Calculated properties

[r²SCAN] tetragonal KLaHf2O6 [I-42m, No. 121]: a = 5.718 Å, unit-cell parameter c = 8.339 Å, volumetric mass density = 7.686 g/cm^3, mean nearest-neighbour distance = 2.187 Å
[PW91] orthorhombic TaNbCN [Pmm2, No. 25]: electronic DOS in a window of about ±0.2 eV centered on the Fermi energy = 0.548 states/eV per atom, Fermi velocity averaged over the Fermi surface = 3.670 10⁵ m/s
[GGA-PBE] Te2MoS9 [Cmmm]: volumetric mass density = 3.093 g/cm^3, mean nearest-neighbour distance = 2.350 Å, a = 8.103 Å, lattice constant b = 17.20 Å, unit-cell parameter c = 4.927 Å, average distance from the S site to its 2 nearest neighbors = 2.372 Å
[PBE0] Al3AsSb2 [P3m1]: calculated E_gap = 1.66 eV
[GGA-PBE] monoclinic ordered Ge0.8125Si0.1875 [Cm, No. 8], -0.5% uniaxial strain along [010]: longest Si bond length in the first coordination shell = 2.458 Å, mean ε_trans = 0.091 %
[r²SCAN] tetragonal CdInGaSe4 [I-4, No. 82]: atomic volume = 27.4 A^3/atom
[PBE+SOC] cubic Se [Pm-3m, No. 221]: calculated E_gap = 0.00 eV; vs experiment: Se (gray, helical chains, P3121): band gap 1.84 eV
[GGA-PBEsol] B20 MnSi, -1% biaxial strain in the (001) plane: electronic DOS in a window of about ±0.2 eV centered on the Fermi energy = 0.666 states/eV per atom, near-E_F spin polarization = -44.55 %, largest atomic spin magnetic moment = 1.000 μ_B; vs experiment: unstrained MnSi (B20, P213): ordered moment 0.4 μB (for Mn, approximate, low-temperature helical phase)
[GGA-PBE] hexagonal GeTe [P63/mmc, No. 194]: E_form = -0.03 eV atom⁻¹; vs experiment: GeTe (R3m): formation enthalpy -33.5 kJ/mol
[GGA-PBEsol] Zr2Al [I4/mcm]: a = 6.785 Å, unit-cell parameter c = 5.319 Å, volumetric mass density = 5.681 g/cm^3, mean nearest-neighbour distance = 2.818 Å, smallest first-neighbour distance of zirconium = 2.898 Å, longest Zr bond length in the first coordination shell = 3.649 Å; vs experiment: a = 6.854, c = 5.501 Å (powder, X-ray diffraction); Zr2Al (phase not stated): density 5.654 g/cm³ (X-ray density)
[r²SCAN] InAu2Sb3 [P3m1], at 1.5 GPa (remark: doubtful): atomic volume = 30.0 A^3/atom
[GGA-PBE] trigonal ZrTaAlC [P3m1, No. 156] (remark: doubtful): total-energy difference E − E(ordered P-3m1) = -14.55 meV per atom